How well do first-principles methods describe CaMg2 (P63/mmc)?

### Shear modulus
| source | value | notes |
|---|---|---|
| PBE | 20 GPa | calculated |
| PET-OMat-S (machine-learned potential) | 13.69 GPa | calculated |
| r²SCAN | 22.6 GPa | calculated |
| experiment | 21.3 GPa | single crystal, Hill average of measured single-crystal elastic constants |

### C44
| source | value | notes |
|---|---|---|
| PET-OMat-S (machine-learned potential) | 11.49 GPa | calculated |
| r²SCAN | 19.2 GPa | calculated |
| experiment | 19.2 GPa | - |
| experiment | 19.3 GPa | single crystal, single-crystal measurement |

### Lattice constant c
| source | value | notes |
|---|---|---|
| revPBE | 10.19 Å | calculated |
| PBE | 10.07 Å | calculated |
| vdW-DF2 | 10.03 Å | calculated |
| HSE06 | 10.21 Å | calculated |
| B3LYP | 10.26 Å | calculated |
| r²SCAN | 10.02 Å | calculated |
| LDA | 9.843 Å | calculated |
| HSEsol | 10.21 Å | calculated |
| r²SCAN-L | 9.932 Å | calculated |
| PBE0 | 10.26 Å | calculated |
| PBEsol | 9.932 Å | calculated |
| vdW-DF3-opt2 | 9.936 Å | calculated |
| r²SCAN+D4 | 10.09 Å | calculated |
| r²SCAN+rVV10 | 10.06 Å | calculated |
| experiment | 10.146 Å | hexagonal |
| experiment | 10.12 Å | C14 |
| experiment | 10.1 Å | MgZn2 type (C14) |

### Lattice constant a
| source | value | notes |
|---|---|---|
| HSE06 | 6.21 Å | calculated |
| revPBE+D3 | 6.112 Å | calculated |
| PBE0 | 6.209 Å | calculated |
| r²SCANh | 6.2 Å | calculated |
| HSE06+D3 | 6.074 Å | calculated |
| B3LYP | 6.21 Å | calculated |
| r²SCAN | 6.247 Å | calculated |
| LAK | 6.23 Å | calculated |
| PBEsol | 6.196 Å | calculated |
| PBE | 6.241 Å | calculated |
| r²SCAN+D4 | 6.235 Å | calculated |
| PBE+D3 | 6.136 Å | calculated |
| LDA | 6.091 Å | calculated |
| r²SCAN-L | 6.174 Å | calculated |
| experiment | 6.22 Å | MgZn2 type (C14) |
| experiment | 6.225 Å | hexagonal, X-ray diffraction |
| experiment | 6.261 Å | 293 K, diffraction |
| experiment | 6.23 Å | C14 |

### Bulk modulus
| source | value | notes |
|---|---|---|
| revPBE | 28.98 GPa | calculated |
| PBE | 30 GPa | calculated |
| r²SCAN | 32 GPa | calculated |
| PET-OMat-S (machine-learned potential) | 29.45 GPa | calculated |
| PBEsol | 31.26 GPa | calculated |
| experiment | 28.9 GPa | - |

### Poisson's ratio
| source | value | notes |
|---|---|---|
| r²SCAN | 0.21 | calculated |
| PET-OMat-S (machine-learned potential) | 0.299 | calculated |
| experiment | 0.22 | single crystal, from measured single-crystal elastic constants |

### Volume
| source | value | notes |
|---|---|---|
| MACE-MPA-0 (machine-learned potential) | 28.37 Å³/atom | calculated |
| r²SCAN | 28.26 Å³/atom | calculated |
| LDA | 26.35 Å³/atom | calculated |
| optB88-vdW | 27.72 Å³/atom | calculated |
| PET-OMat-S (machine-learned potential) | 28.22 Å³/atom | calculated |
| HSE06 | 28.51 Å³/atom | calculated |
| PBE0 | 28.53 Å³/atom | calculated |
| SevenNet-0 (machine-learned potential) | 28.39 Å³/atom | calculated |
| OFR2 | 27.43 Å³/atom | calculated |
| MACE-MPA-0 (a learned potential that was trained on PBE), at its own relaxed structure and not DFT's | 28.38 Å³/atom | calculated |
| PET-OMat (a learned potential that was trained on PBE), at its own relaxed structure and not DFT's | 28.22 Å³/atom | calculated |
| PBE | 28.29 Å³/atom | calculated |
| PET-OMAD-S (machine-learned potential) | 27.57 Å³/atom | calculated |
| rev-vdW-DF2 | 27.78 Å³/atom | calculated |
| experiment | 28.74 Å³/atom | 293 K, diffraction |
| experiment | 28.62 Å³/atom | diffraction |

### Melting point
| source | value | notes |
|---|---|---|
| PET-MAD, by thermodynamic integration, by a universal potential | 1076 K | calculated |
| experiment | 990 K | - |
| experiment | 988 K | - |